DFT results

- InGa2N3 (P3m1): DFT-LDA (remark: doubtful: it includes the strain energy of another functional's geometry) energy per atom referenced to the Cm-ordered phase with 50% unlike pairs 27.06 meV atom⁻¹
- TiSnSe₄, 2D sheet: rSCAN work function 6.00 eV
- NaGa₄ (#139), +0.5% strain applied along the [001] axis: DFT (PBEsol) (remark: without LO-TO splitting) highest Γ-point phonon frequency 245 1/cm
- Mn₃CuAu₂Sn₂ (#38), +2% strain applied along the [100] axis: DFT (PBE) longest Au–neighbour distance in the first coordination sphere 3.087 Å, average transverse strain -0.533 %
- Mo₂Ru₃Co (#8), +2.4% strain applied along the [010] axis: SevenNet-l3i5 (machine-learned potential) mean atomic volume 14.2 Å^3/atom
- CdVO₃ (#63), initial space group Cmcm: B3LYP maximum atom-resolved spin moment 0.720 μ_B
- Ag2PbHfO4 (P-3m1): MACE-MPA-0 (machine-learned potential) wavenumber of the lowest-lying optical phonon at the Brillouin zone centre (negative if imaginary) 11.43 1/cm
- H3OBr, sheet: rSCAN calculated band gap 5.85 eV
- inverse perovskite Lu₃InN: DFT (PBEsol) mean atomic volume 19.7 Å^3/atom [experiment: volume = 20.39 Å³/atom (diffraction)]
- Al₆NAs₅ (#156): GFN1-xTB (tight binding) (remark: doubtful: the cell is unstable against strain in DFT) polycrystalline shear modulus in the Voigt-Reuss-Hill approximation 25.12 GPa, E_Hill 67.35 GPa, C11 109.4 GPa, C12 56.99 GPa, C13 42.78 GPa, C33 130.3 GPa
- Sb2SeTe2, sheet, +1% uniaxial strain along a shortest lattice vector: DFT (PBE) mean NN distance 3.007 Å, out-of-plane distance between the outermost atoms 7.069 Å, shortest center-to-vertex distance in the Te coordination polyhedron 3.000 Å, longest Te–neighbour distance in the first coordination sphere 3.007 Å, in-plane lateral strain -0.217 %
- In₃GaN₃As (#38): SevenNet-l3i5 (machine-learned potential) mean atomic volume 17.7 Å^3/atom